FeNi [Pm$\bar{3}$m], lattice parameters set to FePd values by DFT (PBEsol) → D(E) averaged from about 0.2 eV below to about 0.2 eV above E$_{F}$ 1.824 states/eV per atom, mean carrier speed at the Fermi energy 2.260 10⁵ m/s, DOS spin polarization near E$_{F}$ -80.74 %, highest spin moment of any atom 2.983 μB [observed: unstrained FeNi (alloy, Fm-3m): ordered moment = 2.6 μB (for Fe, neutron diffuse scattering)]
CoNi$_{4}$Si$_{10}$ [C2/m], -1.5% axial strain in the [010] direction by DFT-LDA → D(E) averaged from about 0.4 eV below to about 0.4 eV above E$_{F}$ 0.238 states/eV per atom
ZrTa$_{2}$TiSi$_{4}$ [Pmm2] by DFT-LDA → D(E) averaged from about 0.2 eV below to about 0.2 eV above E$_{F}$ 0.493 states/eV per atom
olivine Mg$_{2}$SiO$_{4}$, -0.75% axial strain in the [100] direction by DFT (PBE) → CBM effective mass 0.41 mₑ
Ga$_{2}$SeS, free-standing 2D crystal by DFT (r2SCAN) → CBM effective mass 0.24 mₑ
α-FeSi$_{2}$, -1.5% axial strain in the [100] direction by LAK → D(E) averaged from about 0.2 eV below to about 0.2 eV above E$_{F}$ 0.304 states/eV per atom, mean carrier speed at the Fermi energy 2.804 10⁵ m/s, E$_{strain}$ 3.383 meV/atom, applied uniaxial stress (σ > 0 for tension) -5.755 GPa
MgCdCo$_{2}$O$_{4}$ [Pm] by PET-OMat-S (machine-learned potential) (remark: not the ground state) → lowest optical-branch frequency at the BZ center (negative for an imaginary mode) 61.52 cm⁻¹
YCd$_{4}$SbO$_{4}$ [P4/mmm] by DFT-LDA → shear modulus (VRH average) 30.98 GPa, Young's modulus (Voigt–Reuss–Hill average) 83.77 GPa, stiffness matrix element C11 148.6 GPa, stiffness matrix element C12 97.60 GPa, stiffness matrix element C13 61.58 GPa, stiffness matrix element C33 125.7 GPa
TiVSn2S8 [C2/m] by hybrid DFT (HSE06) → calculated E$_{g}$ 0.0 eV
Mg$_{2}$SSe [R3m] by SevenNet-0 (machine-learned potential) → stiffness matrix element C44 14.89 GPa
Ga$_{3}$P$_{2}$As [Imm2], -2.4% axial strain in the [001] direction by DFT (PBE) → longest P bond length in the first coordination shell 2.391 Å, mean lateral strain ε$_{lat}$ 0.748 %
CrFeB$_{8}$ [P2/m], +2.4% biaxial strain in (001), no Poisson relaxation by DFT-LDA (remark: doubtful: the average over energy may be far from the value at the Fermi level itself, and can even change the other way) → D(E) averaged from about 0.2 eV below to about 0.2 eV above E$_{F}$ 0.207 states/eV per atom
Sr$_{2}$HfMnO$_{6}$ [I4/m] by AM05 (remark: doubtful) → hole effective mass m$_{h}$* harmonically averaged over directions 2.887 mₑ
AgTe [F-43m], on the lattice of AgSe by MS2 → calculated E$_{g}$ 0.0 eV [observed: unstrained AgTe (orthorhombic, Pnma): band gap = 0.73 eV]
HfVN$_{2}$ [Pmmn] by DFT (PBE) → ΔH$_{f}$ -1.3 eV per atom
AsTaF$_{8}$ [Cmmm], at 0.5 GPa by r2SCAN+rVV10 → calculated E$_{g}$ (direct) 3.037 eV
Al$_{2}$Cu [P4/mmm] by PET-OMat-S (machine-learned potential) → bulk modulus B$_{0}$ 89 GPa [observed: Al2Cu (I4/mcm): bulk modulus = 117 GPa (powder, equation of state fit)]
CuAu3 [Pm-3m] by RPBE → volume 17 Å³/atom [observed: volume = 15.76 Å³/atom (diffraction)]
LuBiAl$_{2}$O$_{6}$ [R3], under biaxial strain of +1.2% in the (0001) plane by DFT (PBEsol) → CBM effective mass 0.43 mₑ
CdZnS$_{2}$ [R3m], -1.6% axial strain in the [0001] direction by DFT (r2SCAN) → volume 22 Å³/atom
TaNbSe$_{8}$ [P422] by DFT (PBE) → volume 23 Å³/atom
FeGaO$_{3}$ [R32] by DFT (PBEsol) → shear modulus (VRH average) 77.18 GPa, Young's modulus (Voigt–Reuss–Hill average) 205.5 GPa, highest spin moment of any atom 3.417 μB [observed: FeGaO3 (Pna21): ordered moment = 4.5 μB (for Fe, Fe2 site)]
half-Heusler YNiBi [F$\bar{4}$3m], under biaxial strain of +1.5% in the (001) plane by PET-OMAD-S (machine-learned potential) (remark: without LO-TO splitting) → highest-frequency Γ mode without LO–TO splitting 183 cm⁻¹
BaTiIr$_{6}$Si$_{4}$ [P6/mmm] by DFT (PBEsol) → ΔH$_{f}$ -0.5 eV per atom